First-principles data

Calculations on delafossite copper aluminum oxide (space group #166) with B3LYP (remark: of the electrons alone, at long wavelengths) yield an index of refraction (n) of 2.11 and a linear birefringence of 0.225.
Calculations on praseodymium calcium oxyborate (space group #8) (r2SCAN-D4 optimized structure) with r²SCAN (remark: of the electrons alone, at long wavelengths) yield an index of refraction (n) of 1.75 and a linear birefringence of 0.0324.
With r²SCAN with independent particles and G0W0's gap, at 589 nm, we obtain for LiGaO2 (space group Pna21) (on the r2SCAN structure) an index of refraction (n) of 1.69 and a linear birefringence of 0.0107. Experimentally, LiGaO2 (Pna21) has a refractive index of 1.7852 (single crystal, at 470 nm, greatest principal value).
Calculations on T′-Nd2CuO4 (space group I4/mmm) with PBEsol+U (remark: of the electrons alone, at long wavelengths, on the crystal relaxed again in that, with a U of 7 eV on Cu) yield an index of refraction (n) of 2.63 and a linear birefringence of 0.705.
Calculations on orthorhombic praseodymium scandate with HSEsol (remark: of the electrons alone, at long wavelengths) yield an index of refraction (n) of 2.08 and a linear birefringence of 0.0475. Measurements on PrScO3 (Pnma) find a refractive index of 2.2 (film, ellipsometry at 400 nm).
With RPBE, we obtain for indium(I) iodide (space group #63) (remark: it relaxed far from the starting structure; of the electrons alone, at long wavelengths) an index of refraction (n) of 2.05 and a linear birefringence of 0.544.
With GGA-PBEsol, we obtain for NaCl-type strontium sulfide (at the r2SCAN+rVV10 geometry) (remark: on the structure from r²SCAN+rVV10, of the electrons alone, at long wavelengths) an index of refraction (n) of 2.19 and a linear birefringence of 0.000. As measured, SrS (Fm-3m) has a refractive index of 2.11 (at 590 nm).
Calculations on magnesium tantalate (space group #136) with revPBE (remark: of the electrons alone, at long wavelengths) yield an index of refraction (n) of 2.25 and a linear birefringence of 0.0982. Measurements on it find a refractive index of 2.07 (in the basal plane, direct focusing in a polarizing microscope).
With B3LYP, we obtain for natisite-type GeLi2O5Ti (remark: of the electrons alone, at long wavelengths) an index of refraction (n) of 1.81 and a linear birefringence of 0.0728.
Calculations on chalcostibite copper antimony disulfide with GGA-PBEsol (remark: of the electrons alone, at long wavelengths) yield an index of refraction (n) of 3.93 and a linear birefringence of 0.202.
With HSE, we obtain for double perovskite Ba2O6TaYb (at the r2SCAN+rVV10 geometry) (remark: on the structure from r²SCAN+rVV10, of the electrons alone, at long wavelengths) an index of refraction (n) of 2.03 and a linear birefringence of 0.000.
With GGA-PBEsol, we obtain for potassium fluoride (space group #225) (with r2SCAN cell and atomic positions) (remark: on the structure from r²SCAN, of the electrons alone, at long wavelengths) an index of refraction (n) of 1.42 and a linear birefringence of 0.000. In experiments on it, the refractive index is 1.35 (cubic, at 589 nm).